sX-LDA gives hexagonal PdBaAs [P$\bar{6}$m2] a calculated band gap of 0.0 eV.
HSE06+D3 gives triclinic C$_{5}$H$_{9}$Cl$_{4}$Hg$_{2}$NO$_{2}$ [P1] a calculated band gap of 4.6 eV.
DFT-PBEsol gives rhombohedral Ag$_{3}$LiNaKP$_{2}$ [R3m] a calculated band gap of 0.4 eV.
hybrid DFT (HSE06) predicts that rhombohedral CaGeSe$_{2}$O$_{8}$ [R$\bar{3}$m] (same cell size and shape as CaGeS$_{2}$O$_{8}$) has a calculated band gap of 3.1 eV.
DFT (r2SCAN) predicts that monoclinic NiCoHf$_{2}$Si$_{2}$Ge$_{2}$ [Pm] (Pm ordering, 50% unlike pairs) has a calculated band gap of 0.0 eV.
DSH predicts that orthorhombic HgLi$_{2}$GeS$_{2}$Se$_{2}$ [Fmm2] ((001)-plane biaxial strain: +1%) has a calculated band gap of 2.6 eV.
Experimentally, unstrained MgSc2S4 (Fd-3m) has a band gap of 3.0 eV (powder, 300 K, optical). HSE06+D3 gives rhombohedral magnesium scandium sulfide [R$\bar{3}$m] (same cell size and shape as MgAl$_{2}$S$_{4}$) a calculated band gap of 2.3 eV.
DFT (r2SCAN) gives a sheet of indium(III) iodide a calculated band gap of 2.2 eV.
DFT-PBEsol predicts that tetragonal BiCdBaBr [P4/nmm] has a calculated band gap of 0.0 eV.
HISS gives tetragonal Cu$_{2}$Y$_{2}$Li [P4/mbm] a calculated band gap of 0.0 eV.
N12 predicts that rhombohedral Cr$_{2}$V$_{3}$C$_{2}$N$_{3}$ [R3m] has a calculated band gap of 0.0 eV.
hybrid DFT (HSE06) gives trigonal Sn$_{2}$CaTe$_{3}$ [P$\bar{3}$m1] ((0001)-plane biaxial strain: +2%) a calculated band gap of 0.9 eV.
SCAN predicts that tetragonal Pt$_{7}$CoSi$_{2}$ [I4/mmm] (remark: doubtful: the cell isn't fully relaxed) has a calculated band gap of 0.0 eV.
hybrid DFT (HSE06) gives hexagonal Cu$_{3}$Co$_{2}$Zr$_{3}$ [P$\bar{6}$2m] (-2.25% uniaxial strain parallel to [0001]) a calculated band gap of 0.0 eV.
hybrid DFT (HSE06) gives hexagonal ZnMn$_{3}$C$_{2}$ [P6$_{3}$/mmc] (NSP calculation) a calculated band gap of 0.0 eV.
DFT-PBEsol gives orthorhombic Al$_{2}$NiV$_{2}$B$_{2}$ [Cmmm] (-3% biaxial (001) strain at constant perpendicular cell length) a calculated band gap of 0.0 eV.